When cubic cerium phosphide (Fm3̄m, cubic) is calculated with r2SCAN+rVV10, the site moments (Ce) is 0.84 μB. As measured, it has an ordered moment of 0.8 μB (for Ce, at a low temperature).
We ran r2SCAN+U on triclinic NiCr₂V₃(PO₄)₆ (P1, triclinic) and found that its site moments (Ni) is 1.72 μB.
We ran r²SCAN on tetragonal Sc₂Ti₂Ge₂C (I4/mmm, tetragonal) and found that its site moments (Sc) is 0.15 μB, its site moments (Ti) is 0.35 μB, its site moments (Ge) is -0.05 μB and its site moments (C) is -0.07 μB.
We ran r2SCAN+U on monoclinic CsNp(SO₄)₂ (P2₁/c, monoclinic) and found that its site moments (Np) is 3.56 μB.
We ran r²SCAN on orthorhombic VMn₂Pd₅ (Pbam, orthorhombic) and found that its site moments (V) is -2.10 μB and its site moments (Mn) is 4.07 μB.
We ran r2SCAN+U+rVV10 on Rb2CuVI6 (C2) and found that its site moments (Cu) is -0.06 μB and its site moments (V) is 2.07 μB.
When monoclinic CrTeSe₄ (P2/m, monoclinic) is calculated with r2SCAN+rVV10, the site moments (Cr) is 2.73 μB.
We ran r²SCAN on trigonal FePt₂O₆ (P3̄1m, trigonal) and found that its site moments (Pt) is 0.14 μB.
We ran r2SCAN+rVV10 on monoclinic RaAgAmS₃ (C2/m, monoclinic) and found that its site moments (Am) is 5.90 μB.
We ran r²SCAN on rhombohedral Eu₂BN₂Cl (R3̄m, rhombohedral) and found that its site moments (Eu) is 6.69 μB and its site moments (N) is -0.03 μB.
When tetragonal KCeCuTe₄ (P4/nmm, tetragonal) is calculated with r2SCAN+rVV10, the site moments (Ce) is 0.99 μB.
When orthorhombic Fr₂VSe₃ (Cmcm, orthorhombic) is calculated with r2SCAN+rVV10, the site moments (V) is 1.12 μB.
When tetragonal K₂BaPuF₈ (I4̄m2, tetragonal) is calculated with r²SCAN, the site moments (Pu) is 3.61 μB.
We ran r²SCAN on orthorhombic YAg₂F₆ (Immm, orthorhombic) and found that its site moments (Ag) is 0.34 μB.
We ran r2SCAN+rVV10 on monoclinic Cr₂TiTe₄ (C2/m, monoclinic) and found that its site moments (Cr) is 3.38 μB and its site moments (Ti) is 1.17 μB.
When monoclinic Cs₂Ag₂Ni(SCN)₆·2H₂O (P2₁/c, monoclinic) is calculated with r2SCAN+rVV10, the site moments (Ni) is 1.67 μB.
We ran r²SCAN on tetragonal V₅W₄Cr (P4/mmm, tetragonal) and found that its site moments (Cr) is 1.58 μB.
We ran r²SCAN on Ti2PtAl (F-43m) and found that its site moments (Pt) is 0.08 μB.
When hexagonal Ca₂NiZn₂P₃ (P6₃/mmc, hexagonal) is calculated with r²SCAN, the site moments (Ni) is 0.25 μB.
We ran r²SCAN on monoclinic Co₃Ir₂Pt₂ (C2/m, monoclinic) and found that its site moments (Ir) is 0.38 μB and its site moments (Pt) is 0.31 μB.
When La2Mg (I4/mmm) is calculated with r²SCAN, the site moments (Mg) is -0.07 μB and the site moments (La) is 0.21 μB.
We ran r2SCAN+rVV10 on NaTlUSe3 (P21/m) and found that its site moments (U) is 1.98 μB.
We ran r2SCAN+rVV10 on triclinic Y₆RhBr₁₀ (P1̄, triclinic) and found that its site moments (Rh) is -0.06 μB.
We ran r²SCAN on trigonal Rb₃NaZn₂F₉ (P3̄m1, trigonal) and found that its site moments (Zn) is 0.16 μB.
We ran r²SCAN on cubic VCrMnIr (F4̄3m, cubic) and found that its site moments (V) is 1.32 μB, its site moments (Cr) is -2.34 μB, its site moments (Mn) is 3.68 μB and its site moments (Ir) is 0.19 μB.
We ran r²SCAN on TiFe4Al (F-43m) and found that its site moments (Ti) is -1.13 μB, its site moments (Fe) is 2.28 μB and its site moments (Al) is -0.14 μB.
We ran r2SCAN+rVV10 on triclinic KCuPu₂Cl₈ (P1̄, triclinic) and found that its site moments (Pu) is 4.75 μB.
We ran r²SCAN on tetragonal V₂CrNi (P4/mmm, tetragonal) and found that its site moments (V) is 1.10 μB, its site moments (Cr) is -1.35 μB and its site moments (Ni) is 0.52 μB.
We ran r²SCAN on double perovskite strontium gadolinium tantalate and found that its site moments (Gd) is 6.84 μB.
When Li4ScUO6 (C2) is calculated with r2SCAN+U, the site moments (U) is 0.88 μB.
We ran r²SCAN on orthorhombic Hf₂ZrCoIr₂Al₃ (Amm2, orthorhombic) and found that its site moments (Co) is 0.91 μB.
We ran r²SCAN on Zr6Co5Cu (Immm) and found that its site moments (Cu) is -0.08 μB.